Calculations on chalcopyrite CuGaTe₂ with r²SCAN0 yield a ΔHf of -0.48 eV atom⁻¹. When it is measured, the formation enthalpy is -168.2 kJ/mol.
Calculations on UB₂ (P6/mmm) with B3LYP yield a ΔHf of -0.62 eV atom⁻¹. In the lab, it shows a formation enthalpy of -164.5 kJ/mol (298 K).
With BEEF-vdW, we obtain for Ba₄Ga₄SnSe₁₂ (P-42₁c) a ΔHf of -1.22 eV atom⁻¹.
With r²SCAN0, we obtain for fluorite UO₂ a ΔHf of -4.21 eV atom⁻¹. In experiments on it, the formation enthalpy is -1085 kJ/mol (cubic, 298 K).
With DFT-LDA, we obtain for LaCuOTe (P4/nmm) a ΔHf of -2.01 eV atom⁻¹.
With vdW-DF2, we obtain for Na₂In₂GeS₆ (Cc) a ΔHf of -0.84 eV atom⁻¹.
Calculations on B20 RuGe (P2₁3) with r²SCAN+rVV10 yield a ΔHf of -0.28 eV atom⁻¹.
With LAK, we obtain for TlBiS2 (R-3m) a ΔHf of -0.51 eV atom⁻¹.
With RPA, we obtain for Fe₃Al₂Si₄ (Cmcm) (r²SCAN-relaxed geometry) a ΔHf of -0.32 eV atom⁻¹.
Calculations on CdMoTeO₆ (P-42₁m) with MS2 yield a ΔHf of -1.53 eV atom⁻¹.
Calculations on GdAl₂ (Fd-3m) with optB86b-vdW yield a ΔHf of -0.55 eV atom⁻¹.
Calculations on full-Heusler Co₂TiGa with GGA-PBE yield a ΔHf of -0.52 eV atom⁻¹. As measured, it has a formation enthalpy of -216.8 kJ/mol, or -0.5617 eV/atom (powder, 298 K, high-temperature direct synthesis calorimetry).
Calculations on BaCuSeF (P4/nmm) with BEEF-vdW yield a ΔHf of -2.11 eV atom⁻¹.
Calculations on RbClO3 (R3m) with r²SCAN+D3 yield a ΔHf of -0.86 eV atom⁻¹. Experiment gives it a formation enthalpy of -392.4 kJ/mol (298 K).
Calculations on Ba₃Cr₂O₈ (R-3m) with BLYP yield a ΔHf of -2.67 eV atom⁻¹.
Calculations on KCu₄AsS₄ (P2₁) with HSE06 hybrid DFT yield a ΔHf of -0.50 eV atom⁻¹.